PbZr₃O₄F₆ [Fm3̄m, cubic], under 4 GPa pressure by HSE06@PBE => theoretical band gap 4.15 eV
4H-SiC [P6₃mc, hexagonal], under biaxial strain of -4.5% in the (0001) plane, other dimensions fixed by GW (G0W0 from PBEsol) => theoretical band gap 2.77 eV; vs expt.: unstrained SiC (4H polytype, P63mc): band gap = 3.26 eV
ScAlN₂ [P6̄m2, hexagonal] by GW (G0W0 from PBEsol) => theoretical band gap 2.72 eV
ScAl₃O₆ [P3̄m1, trigonal], ε_biax = -3% in the (0001) plane by HSE => theoretical band gap 5.88 eV
BaMnAsBi [I4̄m2, tetragonal], with the lattice vectors of BaMnSbBi by HSE (remark: doubtful: the step to a band edge, which was taken from another method's bands, may not hold here) => theoretical band gap 0.59 eV
TiNbSi2 [Cmmm] by GGA-PBEsol => theoretical band gap 0.00 eV
Ga₂Al₂P₃As [Pm, monoclinic], ε_biax = +3.6% in the (100) plane by HSE06@PBE => theoretical band gap 1.61 eV
V₂O₅ [I4/mmm, tetragonal], under 1.5 GPa pressure by rVV10 => theoretical band gap 0.00 eV; vs expt.: V2O5 (Pmmn) at ambient pressure: band gap = 2.17 eV